{"formula": "alpha-SnO", "xc": "PBEsol+D3(BJ)", "V/N [A^3/atom]": 16.2, "measured": "volume 18.13 Å³/atom (296 K, diffraction)"}